1. Hf3TiC3N in #38: MS-PBEl volume 11.7 Å³ per atom
2. Mn2NiPtS4O16 in #12: PET-OMat-S (machine-learned potential) volume 12.6 Å³ per atom
3. Zr4Ta2C5 in #12: HSE03+SOC volume 13.3 Å³ per atom
4. Ru2CoNiGe4 in Cm: PET-OMat-S (machine-learned potential) volume 14.5 Å³ per atom
5. BaSbAs2 in #12: PBEsol volume 28.6 Å³ per atom
6. Y2Rh3Si in #194: PBEsol volume 16.8 Å³ per atom
7. Sr3As2P in #189: HSE06 volume 30.0 Å³ per atom
8. Fr3Y2LuS6 in C2/m: HSE06 volume 29.5 Å³ per atom
9. Co3GaAl3 in #166: r²SCAN volume 12.8 Å³ per atom
10. MnRuRhGe in F-43m: PBEsol volume 13.2 Å³ per atom
11. SrLa3Li2 in #123: r²SCAN volume 35.1 Å³ per atom
12. VO2 (vanadium(IV) oxide) in #63: PBEsol volume 11.5 Å³ per atom [expt.: VO2 (P21/c): volume = 9.79 Å³/atom (diffraction)]